First-principles data

According to GGA-PBEsol, monoclinic Al1 Ga3 O8 Ti1 (Cm) (at 15 GPa) has a V/N of 9.8 Å^3/atom.
At the GGA-PBEsol level, tetragonal Cu1 Mg2 Pd1 (P4/mmm) shows a frequency of the lowest Γ-point optical mode (negative values denote imaginary frequencies) of 45.31 cm^-1.
According to GGA-PBEsol, monoclinic ordered Si₀.₅Ge₀.₁₂₅Sn₀.₃₇₅ (Cm) (remark: without LO-TO splitting) has an ω_max(Γ) of 414 cm^-1.
According to GGA-PBEsol, tetragonal In1 Rh3 (I4/mmm) has an electronic DOS in a window of about ±0.2 eV centered on the Fermi energy of 1.050 states/eV per atom, an average Fermi velocity of 1.935 10⁵ m/s, an unscreened plasma energy averaged over polarisation directions of 2.515 eV, an intraband plasma energy for polarisation parallel to the basal plane of 2.466 eV, a c-axis Drude plasma frequency of 2.609 eV and a bulk resistivity × MFP, directional mean of 21.73 10⁻¹⁶ Ω m².
At the r²SCAN level, tetragonal Cu1 N2 P1 (I-42d) (-1.6% biaxial strain in the (110) plane) (remark: without LO-TO splitting) shows an ω_max(Γ) of 1039 cm^-1.
According to MACE-MPA-0 (machine-learned potential), monoclinic O4 Sc1 Y7 (C2) has an E_f of -1.93 eV atom⁻¹.
According to r2SCAN+D4, tetragonal Au2 Hg1 Si1 Te4 (I-42m) has an E_f of -0.05 eV atom⁻¹.
According to PET-MAD-S 1.6 (machine-learned potential), orthorhombic silver aluminum selenide (Pmn2₁) has a V/N of 24.9 Å^3/atom. When AgAlSe2 (I-42d) is measured, the volume is 23.83 Å³/atom (diffraction).
According to DD-RSH-CAM, trigonal F6 Ge1 Li1 Rb1 (P312) (+1.2% shear strain between [0001] and [1-100]) has a computed Eg of 13.97 eV.
At the r2SCANh+SOC level, monoclinic ordered Cd₀.₂Zn₀.₈Se₀.₈Te₀.₂ (Cm) (on the lattice of MgZn4Se4Te) shows a computed Eg of 1.88 eV.
According to MACE-MPA-0 (machine-learned potential), rhombohedral ordered VNbMo₀.₅W₀.₅P₃ (R3) has a V/N of 14.4 Å^3/atom.
According to r2SCAN-L, tetragonal Al3 Nb1 Ni2 (P4/mmm) has an electronic DOS in a window of about ±0.4 eV centered on the Fermi energy of 0.434 states/eV per atom.
At the DD-RSH-CAM level, orthorhombic ordered Cs₀.₇₅Rb₀.₂₅Br (Cmmm) (+2% uniaxial strain along [001]) shows a computed lowest direct band-gap energy E_dir of 7.570 eV.
According to GGA-PBEsol, KBrI2 (P63/mmc) has a me* of 0.71 mₑ.
At the GGA-PBEsol level, tetragonal Co2 Mn1 Pd1 (P4mm) shows a C12 of 87.14 GPa, a C13 of 170.1 GPa, a C33 of 246.3 GPa, a C44 of 113.4 GPa, a highest spin moment of any atom of 3.406 μ_B and a ν_VRH of 0.314.
At the r²SCAN level, orthorhombic Al3 P2 Sb1 (Imm2) shows a V/N of 23.1 Å^3/atom.
According to PBE0, ScInGa2N4 (Cm) (on the lattice of ScInAl2N4) has a computed Eg of 3.47 eV.
According to r2SCAN+SOC, tetragonal Al4 N1 P2 Sb1 (P-4m2) (-1.6% biaxial strain in the (110) plane) has an energy relative to the unstrained structure of 4.931 meV/atom and an avg. in-plane stress (+ = tension) of -2.642 GPa.
According to TPSS, hexagonal diamond silicon (P6₃/mmc) (+1.5% shear strain between [1-100] and [0001]) has a computed lowest direct band-gap energy E_dir of 1.223 eV. Experiment gives unstrained Si (Fd-3m) a smallest direct gap of 3.4 eV (300 K).
At the rVV10 level, tetragonal ordered VSi₀.₇₅Ge₀.₂₅S (I-42m) shows a bulk modulus K of 132 GPa.
At the rVV10 level, NbWSSe3 (P3m1) shows a bulk modulus K of 51 GPa.
At the AM05 level, orthorhombic Co1 Cu2 Ni3 Sn2 (Fmmm) (at 6 GPa) shows an electronic DOS in a window of about ±0.2 eV centered on the Fermi energy of 0.432 states/eV per atom.
According to r2SCAN+rVV10, monoclinic ordered Ga₀.₅Al₀.₅As (P2/m) has a computed Eg of 0.30 eV.
According to SevenNet-0 (machine-learned potential), tetragonal iron platinum (P4/nmm) (remark: doubtful: it relaxed to a cell whose proportions differ from the given one's by over 8%) has a frequency of the lowest Γ-point optical mode (negative values denote imaginary frequencies) of 45.28 cm^-1.
At the r²SCAN level, zinc-blende beryllium sulfide (+1% biaxial strain in the (110) plane) shows a computed Eg of 3.55 eV. When unstrained BeS (F-43m) is measured, the band gap is 5.5 eV.
At the r²SCAN level, orthorhombic Ga1 Rh1 S1 (Pmn2₁) (-2% uniaxial strain along [010]) shows a frequency of the lowest Γ-point optical mode (negative values denote imaginary frequencies) of 88.05 cm^-1.
According to r2SCAN+D4, monoclinic silica (C2) (-0.75% uniaxial strain along [100]) has a ⟨ε∞⟩ of 1.978 and a polarization-averaged long-wavelength refractive index of 1.406. Experimentally, unstrained SiO2 (phase not stated) has an electronic permittivity of 2.3 (from n squared). Experimentally, unstrained SiO2 (quartz, P3121) has a refractive index of 1.553 (at 589.3 nm, 293 K).
According to HSE, tetragonal Co2 Ir1 Nb1 (P4/mmm) (+1.6% biaxial strain in the (110) plane) has an electronic DOS in a window of about ±0.2 eV centered on the Fermi energy of 0.320 states/eV per atom, an average Fermi velocity of 5.182 10⁵ m/s, an energy relative to the unstrained structure of 11.80 meV/atom and an avg. in-plane stress (+ = tension) of 9.143 GPa.
At the GGA-PBEsol level, rhombohedral ordered In₀.₂Ga₀.₈As₀.₄P₀.₆ (R3m) (on the lattice of InAl4As2P3) shows a computed lowest direct band-gap energy E_dir of 0.622 eV.
At the r²SCAN level, MnIr3 (P2/m) shows an electronic DOS in a window of about ±0.4 eV centered on the Fermi energy of 0.879 states/eV per atom, a maximum zone-centre vibrational frequency of the computational cell of 244.9 cm^-1 and a highest spin moment of any atom of 3.740 μ_B.
According to HSE, rhombohedral Li4 Ra1 Sb2 (R-3m) has a V/N of 25.4 Å^3/atom.
According to GGA-PBEsol, rhombohedral Au1 Ba2 Cl1 O2 (R-3m) has a C33 of 63.60 GPa, a C44 of 11.91 GPa, a ν_VRH of 0.363, a polycrystalline longitudinal sound velocity of 3.334 km s⁻¹, a transverse elastic wave velocity in the polycrystal of 1.545 km s⁻¹ and a Debye temperature (elastic) of 176.8 K.